First-principles data

uranium ruthenium boride URu4B [P6/mmm, No. 191] / PBEsol / net spin moment: 0.1 μ_B/atom
lanthanum oxide La4O3 [I4/mmm, No. 139], biaxially strained by +1% in the (001) plane, cell otherwise fixed / HSE06 / calculated bandgap: 0.0 eV
intermetallic Co5Pd4 [I4/mmm, No. 139] / EAM (force field) / lowest ω_opt(Γ) (< 0 if imaginary): 112.5 cm-1
SnGe3S2Te2 [R-3m] / MACE-MPA-0 (machine-learned potential) / G_VRH: 25.13 GPa / Young's modulus (Voigt–Reuss–Hill average): 65.34 GPa / single-crystal elastic constant C11: 85.59 GPa / single-crystal elastic constant C12: 38.22 GPa / single-crystal elastic constant C13: 43.43 GPa / single-crystal elastic constant C33: 69.91 GPa
Pb5HgS3Te3 [P3m1, No. 156] / r2SCAN / mass density: 7.974 g/cm³ / average distance from each atom to its closest neighbor: 3.002 Å / lattice constant a: 4.389 Å / cell length c: 21.42 Å / mean bond length between the Hg site and its 6 nearest neighbours: 2.994 Å
FeCo4Pd [P6/mmm] / PBEsol / heat of formation: 0.1 eV atom⁻¹
Cs2PdF3Br [Amm2] / DD-r²SCANH / calculated E_g^dir: 5.613 eV
intermetallic Ni4PtAl5 [P4/mmm, No. 123] / PBEsol / calculated bandgap: 0.0 eV
CH7F5N6O2S [P-1, No. 2], under 1 GPa pressure / mBEEF / calculated E_g^dir: 3.938 eV
calcium hafnium titanium oxide Ca3HfTiO7 [I4mm, No. 107], under 12 GPa pressure / PBEsol / directionally averaged hole effective mass (harmonic mean): 1.282 m0
lutetium bromide Lu2Br5 [P21/m, No. 11], uniaxially strained by +3% along [010], zero transverse strain / HSE06+D3(BJ) (remark: doubtful: the average over energy may be far from the value at the Fermi level itself, and can even change the other way) / mean density of states in a window of roughly ±0.4 eV centred on E_F: 0.354 states/eV per atom
CdClI [C2/m, No. 12] / rev-vdW-DF2 / directionally averaged hole effective mass (harmonic mean): 0.852 m0 / G_VRH: 7.22 GPa / Young's modulus (Voigt–Reuss–Hill average): 19.19 GPa / ν (Hill average): 0.329
rock-salt ScP [Fm-3m] / SOGGA / average volume per atom: 18 Å3/atom; vs expt.: volume 18.74 Å³/atom (diffraction)
CsNaO8BrCl [R3m, No. 160] / MACE-MPA-0+D3(BJ) (machine-learned potential) / G_VRH: 5.82 GPa / Young's modulus (Voigt–Reuss–Hill average): 15.03 GPa / single-crystal elastic constant C11: 17.98 GPa / single-crystal elastic constant C12: 6.76 GPa / single-crystal elastic constant C13: 9.71 GPa / single-crystal elastic constant C33: 21.06 GPa
intermetallic LaMn2Al5 [I4/mmm, No. 139] / PBEsol / average volume per atom: 17 Å3/atom
Co3GaAl2 [I4/mmm], I4/mmm order with 67% unlike pairs / PBEsol / heat of formation: -0.5 eV atom⁻¹
AuGaS2 [I-42d], on the lattice of AgGaS2 / HSE06 / calculated bandgap: 1.0 eV
Zr3CN2 [P-3m1, No. 164] / LAK (remark: doubtful: it includes the strain energy of another functional's geometry) / heat of formation: -1.4 eV atom⁻¹
Nb2ZrGeO8 [I-42m, No. 121] / LDA (remark: doubtful: it includes the strain energy of another functional's geometry) / heat of formation: -2.9 eV atom⁻¹
intermetallic Nb2PtCo3 [R-3m, No. 166], uniaxially strained by +2% along [1-100], zero transverse strain / r2SCAN / average distance from each atom to its closest neighbor: 2.541 Å / min. Nb–1NN distance: 2.790 Å / longest Nb–X distance (X = first-shell neighbor): 3.072 Å
SrGaSiH [P3m1, No. 156], -2.4% (10-10) biaxial strain / WC / calculated bandgap: 0.2 eV
Ga4Se3S [P63mc, No. 186], +2.4% uniaxial deformation along [1-100] / MACE-MPA-0+D3(BJ) (machine-learned potential) / E_strained − E_unstrained: 3.483 meV/atom / tension-positive uniaxial stress: 1.889 GPa
TaWMo4RuIr [Pmm2, No. 25] / r2SCAN / average volume per atom: 16 Å3/atom
Ag2LiSbS4 [I-42m, No. 121] / HSEsol / average volume per atom: 23 Å3/atom
intermetallic MnPd [P4/mmm, No. 123] / rMS-RPBEl / mean density of states in a window of roughly ±0.4 eV centred on E_F: 0.403 states/eV per atom / maximum local spin moment: 3.943 μ_B; vs expt.: MnPd (CuAuI type, P4/mmm): ordered moment 4.4 μB (for Mn, 298 K, neutron diffraction)
chromium nitride Cr2N [I41/amd, No. 141] / PET-OMat-S (machine-learned potential) / energy relative to the P-31m phase: 106.4 meV/atom
rhombohedral LaGaO3 [R-3c], at 1.5 GPa / SCAN0 / calculated E_g^dir: 6.912 eV; vs expt.: LaGaO3 (orthorhombic perovskite, Pnma) at ambient pressure: band gap 4.4 eV
orthorhombic FeB4 / PBEsol+DMFT / largest long-lived d-shell local moment in the paramagnetic state: 0.161 μ_B / max. d-shell μ_inst: 1.597 μ_B / quasi-particle mass in units of the bare band mass: 1.175
barium titanium oxide BaTiO3 [Amm2, No. 38], strained +3.6% in shear between [001] and [010] / TASK / conduction-band effective mass: 0.85 m0; vs expt.: unstrained BaTiO3 (phase not stated): electron mass 10 m_e (smallest effective mass, slightly oxygen-deficient)
Sr3RuFe2O9 [P-3m1] / HSE06 / maximum local spin moment: 3.930 μ_B
sodium scandium gallium nitride Na3Sc3Ga2N6 [P-6, No. 174], -0.8% (0001) biaxial strain / SevenNet-l3i5 (machine-learned potential) / E_strained − E_unstrained: 0.658 meV/atom / average in-plane normal stress (+ tensile, − compressive): -0.978 GPa
Hf2Co6C [Fm-3m], spins ferromagnetic / LDA / mean density of states in a window of roughly ±0.2 eV centred on E_F: 0.700 states/eV per atom / spin polarization near the Fermi level: -12.04 % / maximum local spin moment: 0.319 μ_B